DFT (PBEsol) gives CdMn3Zn2 in Cmmm, No. 65 (remark: doubtful) a c-axis length of 3.699 Å and an average Cd-site bond length (12 nearest neighbors) of 2.728 Å. DFT (PBEsol) gives AlAu in Cmmm, No. 65 a ΔE_f of -0.31 eV atom⁻¹. Measurements on AlAu (phase not stated) find a formation enthalpy of -18.5 kcal/mol (298 K). revTPSS predicts that MoN2V in P4/mmm, No. 123 (at 9 GPa) has an electronic density of states near the Fermi level (within about 0.2 eV) of 0.728 states/eV per atom and a spin polarization near E_F of 14.21 %. PBE+D3(BJ) predicts that Cd7S3Se2Te2 in Imm2, No. 44 ((010) plane strained biaxially by -0.5%) has a harmonic mean of the directional hole effective masses of 0.180 m_0. DFT (r2SCAN) predicts that La3LuO6 in Pm, No. 6 has a V/N of 15.6 Å3/atom. GW (G0W0@PBE) gives Al2B2N3P in Pmm2, No. 25 a calculated minimum direct band gap of 2.932 eV. DFT (PBE) predicts that GeInO7SiY in P1, No. 1 (ε_biax = +2% in the (001) plane, all other strains zero) has a strain energy of 8.381 meV per atom and a ⟨σ_∥⟩ (tension positive) of 5.207 GPa. DFT (PBEsol) predicts that rock-salt germanium monosulfide in Fm-3m, No. 225 has a V/N of 19.0 Å3/atom. Measurements on GeS (Pnma) find a volume of 20.54 Å³/atom (diffraction). PBE+D3(BJ) predicts that ordered TiS1.5Se0.5 in Cm, No. 8 has a V/N of 18.8 Å3/atom. DFT (r2SCAN) gives NiCu2Al5 in Pmm2 an electronic density of states near the Fermi level (within about 0.2 eV) of 0.363 states/eV per atom. PBE+U predicts that GdCo3Ge2 in P-62m has a largest single-site spin moment (m_max) of 6.910 Bohr magnetons. PET-OMat-S+D3(BJ) (machine-learned potential) predicts that Ga3AsSb2 in I-4m2 (-3% biaxial strain in the (001) plane) has a strain energy of 13.76 meV per atom and a ⟨σ_∥⟩ (tension positive) of -2.814 GPa. PBE+D3(BJ) gives GeSiN2 in P3m1 a harmonic mean of the directional hole effective masses of 0.524 m_0. DFT (PBEsol) gives AuNiPdSn in P3m1, No. 156 ((11-20) plane strained biaxially by -2%) a V/N of 17.5 Å3/atom. DFT (PBEsol) gives Mg3P2 in P-3m1 a ΔE_f of -0.65 eV atom⁻¹. Measurements on Mg3P2 (Ia-3) find a formation enthalpy of -464.6 kJ/mol, or -0.9631 eV/atom (298 K, relative to white phosphorus). WC gives Ge2Si3Sn in P3m1, No. 156 an electronic density of states near the Fermi level (within about 0.2 eV) of 0.076 states/eV per atom. PBE0 predicts that Cl4MnNa2 in Pbam, No. 55 (FM) has a magnetic moment of 0.71 μB per atom. SevenNet-0 (machine-learned potential) predicts that Li2NbO6Ta in R3, No. 146 has a ΔE_f of -2.60 eV atom⁻¹. r2SCAN+rVV10 gives ordered Hf0.5Ti0.5O2 in I-4m2, No. 119 (remark: doubtful) an effective mass of electrons of 0.84 m_0. HSEsol gives a sheet of MoSe2Te2Zr (at the lattice parameters of ZrVSe2Te2) a calculated band gap of 0.00 eV. DFT (PBE) gives Si8Ge3C3Sn2 in P3m1 (+2% uniaxial strain along [0001]) an avg. transverse strain ε_T of -0.652 %. PBEsol+D3 predicts that silver diphosphide (AgP2) in P21/c, No. 14 ((001) plane strained biaxially by +2%) has a harmonic mean of the directional hole effective masses of 0.273 m_0. AM05 gives ordered Ta0.5Nb0.5Ru in P4/mmm, No. 123 an electronic density of states near the Fermi level (within about 0.2 eV) of 0.850 states/eV per atom and a Fermi-surface average of v_F of 4.145 10⁵ m/s. PET-OMAD-S+D3(BJ) (machine-learned potential) predicts that C7Ge in P-43m, No. 215 has a ΔE_f of 0.66 eV atom⁻¹.